DFT results

Within optB88-vdW, Sc2CF2 (space group P-3m1) is found to have a calculated smallest direct gap of 1.411 eV.
Within DFT-PBEsol, Y3TaO7 (space group Cmcm) is found to have an E_f of -3.53 eV/atom.
Within DFT-HSE06, NaAg2AlBr6 (space group Fm-3m) is found to have a calculated smallest direct gap of 2.136 eV.
Within DFT-PBEsol, Zn3S2Se (space group R3m) is found to have an effective mass of electrons of 0.14 m₀.
Mn4PtPdNi2 (space group Cmmm) (P = 10 GPa) was studied in DFT-PBEsol, where its bulk modulus K equals 264 GPa.
CaNiGa6 (space group P4/mmm) was studied in DFT-r2SCAN, where its elastic stiffness constant C33 equals 135.0 GPa, its elastic stiffness constant C44 equals 33.10 GPa, its isotropic Poisson ratio (VRH) equals 0.302, its aggregate compressional wave velocity VP equals 4.577 km/s, its vt (polycrystal) equals 2.439 km/s and its Debye temperature from elastic constants equals 311.8 K.
TeO2 (space group C2/c) (+3% [100]/[010] shear strain) was studied in DD-r²SCANH, where its calculated smallest direct gap equals 5.580 eV. In experiments on unstrained TeO2 (alpha-TeO2 (paratellurite), P41212), the smallest direct gap is 3.79 eV (powder, diffuse reflectance spectroscopy).
Hf2Mn3Fe (space group R-3m) was studied in DFT-PBEsol, where its net magnetic moment μ equals 0.54 μB/atom.
Within DFT-PBEsol, Ni2AgIn4 (space group R-3m) is found to have a density of electronic states g(E) within roughly 0.2 eV on either side of the Fermi level of 0.474 states/eV per atom, an arithmetic mean of the Voigt and Reuss shear moduli of 27.99 GPa, a VRH Young's modulus of 75.76 GPa, an elastic stiffness constant C11 of 113.7 GPa, an elastic stiffness constant C12 of 71.92 GPa and an elastic stiffness constant C13 of 69.66 GPa.
Within DFT-HSE06, Cs2NaZnF6 (space group Fm-3m) (-1% biaxial strain in the (111) plane) is found to have a calculated VBM–CBM gap of 0.00 eV.
Pd4Ag5 (space group Immm) ((100) biaxial strain, ε = +3%) was studied in DFT (LDA), where its density of electronic states g(E) within roughly 0.2 eV on either side of the Fermi level equals 0.503 states/eV per atom.
MoZrTi2O8 (space group P422) was studied in DFT-HSE06, where its largest single-site spin moment (m_max) equals 1.709 Bohr magnetons.